K2Co(H2P2O7)2·2H2O (P-1): theory against experiment

Volume
- calculated, r²SCAN+U: 11.53 Å³/atom
- measured: 11.66 Å³/atom (292 K, diffraction)